First-principles data

Ag2SO2 (Fdd2) by r2SCAN meta-GGA → volume 14.8 Å3/atom
LuFBr$_{2}$ (Immm) by SevenNet-l3i5+D3(BJ) (machine-learned potential) → maximum phonon frequency at Γ (simulation cell) 460.6 cm^-1
GaAlN$_{2}$ (Pmc2$_{1}$), -2% biaxial strain in the (001) plane by r2SCAN meta-GGA → maximum first-shell bond length around nitrogen 1.956 angstrom, ε$_{⊥}$ (normal to the (001) plane) 0.995 %
barium metaplumbate (Imma) by HSEsol → volume 15.1 Å3/atom [measured: volume 15.44 Å³/atom (diffraction)]
wurtzite beryllium oxide (P6$_{3}$mc), -1% biaxial strain in the (10-10) plane by MN12-SX → computed band gap 9.74 eV [measured: unstrained BeO (P63mc): band gap 10.6 eV]
SrPdCuZn (R3m) by PET-OMAD-S (machine-learned potential) → B$_{0}$ 54 GPa
ZnC$_{4}$H$_{4}$Se$_{4}$ (C2) by r2SCAN meta-GGA → total (electronic + ionic) dielectric constant 5.0
BaIrNiCu (R3m), +0.8% biaxial strain in the (0001) plane by r²SCAN+rVV10 → volume 20.9 Å3/atom
L12 Fe3Ga (Pm-3m) by HSE06 hybrid DFT → volume 12.8 Å3/atom [measured: volume 12.45 Å³/atom (diffraction)]
Na$_{2}$SrPbI$_{6}$ (R3) by SCAN (remark: doubtful: it includes the strain energy of another functional's geometry) → formation energy per atom -1.49 eV/atom
LaAuZnGa$_{2}$ (I$\bar{4}$m2), on the lattice of LaCuZnGa2 by r2SCAN meta-GGA → mean density of states in a window of roughly ±0.2 eV centred on E$_{F}$ 0.331 states/eV per atom
Ta$_{2}$WCu (Fm$\bar{3}$m) by SevenNet-0 (machine-learned potential) → longitudinal wave velocity of the polycrystalline aggregate 3.815 km/s, transverse wave speed c$_{T}$ in a polycrystalline solid 1.095 km/s, elastic Debye temperature θ$_{D}$ 147.0 K
disilicon dinitride oxide (Cmc2$_{1}$), +4.5% biaxial strain in the (001) plane by r2SCAN meta-GGA → E(ε) − E(0) 57.05 meV/atom, average in-plane stress (σ$_{xx}$ + σ$_{yy}$)/2 (tensile > 0) 17.08 GPa
NiPd$_{5}$Ag$_{2}$ (P2/m) by HSE06 hybrid DFT → magnetic moment per atom 0.28 μB per atom
Na$_{2}$Li$_{2}$CaP$_{2}$ (R$\bar{3}$m) by r2SCAN meta-GGA → lowest q = 0 optical phonon frequency ν$_{opt}$ (minus sign if imaginary) 133.5 cm^-1, one-third of the trace of the high-frequency dielectric tensor 6.517, n$_{∞}$ (orientational average) 2.553
BaNiIn (P$\bar{6}$m2) by DFT (PBEsol) → lowest q = 0 optical phonon frequency ν$_{opt}$ (minus sign if imaginary) 67.74 cm^-1